First-principles data

rev-vdW-DF2 predicts that S3 Te1 Zr2 (Pmn2_1, orthorhombic) (in the Mo2S3Te lattice) (remark: doubtful) has a density of states within about 0.4 eV of the Fermi level of 0.601 states/eV per atom.
PET-OMat-S (machine-learned potential) predicts that Ge1 Li4 O4 (P-1, triclinic) (+2% (001) biaxial strain) has an energy relative to the unstrained cell of 3.512 meV/atom and a mean in-plane stress, positive in tension of 2.601 GPa.
LDA predicts that ZrMoSi2 (Pmm2) has a bulk modulus of 165 GPa.
HSE06@PBE predicts that Mg1 O2 Zn1 (P3m1, trigonal) (uniaxial strain ε = -1% along [0001]) has a theoretical smallest direct gap of 3.607 eV. In the lab, Mg1 O2 Zn1 (alloy, P63mc) shows a band gap of 4.5 eV (film).
PBE predicts that NbRu4MoC6 (P-6m2) has a density of states within about 0.4 eV of the Fermi level of 0.542 states/eV per atom.
PBEsol predicts that Ni4GeSi (Pmn21) (+2% uniaxial strain along [010]) has a longest distance from Ge to its first shell of neighbours of 2.773 Å and a mean transverse strain of -0.636 %.
rSCAN gives Al1 Cu3 Ni2 (Pm, monoclinic) a theoretical band gap of 0.0 eV.
PBE+D3(BJ) gives S6 Sn2 Ti1 (P-3m1, trigonal) (+2.4% biaxial strain in (0001), no Poisson relaxation) a mean distance to the nearest neighbour of 2.550 Å, a shortest distance from Ti to its first shell of neighbours of 2.483 Å and a longest distance from Ti to its first shell of neighbours of 2.483 Å.
r2SCAN predicts that Li7 Mg1 (P-6m2, hexagonal) has a density of states within about 0.2 eV of the Fermi level of 0.459 states/eV per atom.
vdW-DF-cx gives K2ClBr (R-3m) (remark: without LO-TO splitting) a highest zone-center phonon of 150 cm-1.
PBE gives Co1 Ni1 O2 (R-3m, rhombohedral) (-1.2% (0001) biaxial strain) a density of states within about 0.2 eV of the Fermi level of 0.619 states/eV per atom, a mean Fermi velocity of 1.370 10⁵ m/s, a spin polarisation near the Fermi level of -99.90 %, a largest spin moment on one atom of 2.367 μB, an energy relative to the unstrained cell of 1.597 meV/atom and a mean in-plane stress, positive in tension of -2.464 GPa.
PBE gives Cs2PdI2F4 (C2/m) (-0.5% uniaxial strain along [010]) (remark: doubtful: the cell may not be fully relaxed) a mean transverse strain of 0.156 %.
PBEsol predicts that O3 Pb2 (Cmcm, orthorhombic) (uniaxial strain ε = +2% along [100]) has an energy relative to the unstrained cell of 3.308 meV/atom and a uniaxial stress, positive in tension of 3.693 GPa.
rVV10 gives Ge2 Sb1 Te5 Y1 (P3m1, trigonal) (P3m1 configuration, 10% heteroatomic pairs) a volume of 32 Å³/atom.
PET-OMat-S (machine-learned potential) gives In5 Sn1 (C2/m, monoclinic) (+1.5% (010) biaxial strain) a volume of 28 Å³/atom.
PBE predicts that Ba2 O6 Sn1 Ti1 (Amm2, orthorhombic) (+3% uniaxial deformation along [010], cell otherwise fixed) has a theoretical smallest direct gap of 2.382 eV.
PET-OMat-S (machine-learned potential) predicts that Al1 In1 N5 Sc3 (Cm, monoclinic) has a formation energy of -1.3 eV/atom.
PBEsol predicts that In1 N1 (F-43m, cubic) (-1% (001) biaxial strain) has an energy relative to the unstrained cell of 1.439 meV/atom and a mean in-plane stress, positive in tension of -1.376 GPa.
r2SCAN+D4 gives In3AlN4 (Pm) (-0.75% biaxial strain in the (100) plane) a theoretical band gap of 0.7 eV.
revPBE predicts that hexagonal diamond Si (-2.25% biaxial strain in (0001), no Poisson relaxation) has a lowest optical phonon at the zone centre (negative if imaginary) of 103.2 cm⁻¹.
GFN1-xTB (tight binding) predicts that Mo1 Re1 S8 W2 (P-6m2, hexagonal) (pressurized to 1.5 GPa) (remark: doubtful: it relaxed to a cell whose proportions differ from the given one's by over 8%) has a density of states within about 0.4 eV of the Fermi level of 0.243 states/eV per atom.
PBEsol gives Al2 Si2 Y1 (P-3m1, trigonal) a formation energy of -0.4 eV/atom.
PET-OMat-S (machine-learned potential) gives rutile MoO2 a volume of 12 Å³/atom. Experimentally, MoO2 (P42/mnm) has a volume of 11.02 Å³/atom (diffraction).
MACE-MPA-0 (machine-learned potential) predicts that Co4 Ti1 W1 (F-43m, cubic) (-3% uniaxial deformation along [110], cell otherwise fixed) has an energy relative to the unstrained cell of 11.91 meV/atom and a uniaxial stress, positive in tension of -10.82 GPa.
rev-vdW-DF2 predicts that TiReS2Se2 (P3m1) has a density of states within about 0.2 eV of the Fermi level of 0.790 states/eV per atom.
PBEsol predicts that Al1 As1 Ga1 P3 (P3m1, trigonal) (in the InGaAlP3 lattice) has a mean distance to the nearest neighbour of 2.395 Å and a mean distance from the As site to its 4 nearest neighbours of 2.493 Å.
MACE-MPA-0 (machine-learned potential) predicts that nickeline (NiAs) (P6_3/mmc, hexagonal) has a volume of 15 Å³/atom. When it is measured, the volume is 14.07 Å³/atom (diffraction).
PBE gives Ga1 N3 Sc1 Y1 (P3m1, trigonal) (-1.5% (0001) biaxial strain) a lattice constant a of 3.219 Å, a lattice constant c of 7.834 Å, a density of 5.802 g/cm³, a mean distance to the nearest neighbour of 2.246 Å, a shortest distance from Sc to its first shell of neighbours of 2.235 Å and a longest distance from Sc to its first shell of neighbours of 2.283 Å.
PBE gives Fe2 Si2 V1 (Pbcm, orthorhombic) a largest spin moment on one atom of 1.480 μB.
HSE06@PBE predicts that K2NiF4-type Sr2SnO4 (I4/mmm, tetragonal) (-0.75% (001) biaxial strain) has a theoretical smallest direct gap of 4.601 eV. As measured, unstrained Sr2SnO4 (Cmce) has an optical gap of 4.6 eV (roughly, at an unstated temperature, by optical absorption).
PBE predicts that Mo1 N6 Ta2 W3 (P3m1, trigonal) (+2% (11-20) biaxial strain) has a density of states within about 0.4 eV of the Fermi level of 0.632 states/eV per atom, an energy relative to the unstrained cell of 11.48 meV/atom and a mean in-plane stress, positive in tension of 7.927 GPa.
PBEsol gives Cd2 Eu1 Na1 (P4/mmm, tetragonal) (remark: doubtful) a mean Fermi velocity of 3.520 10⁵ m/s.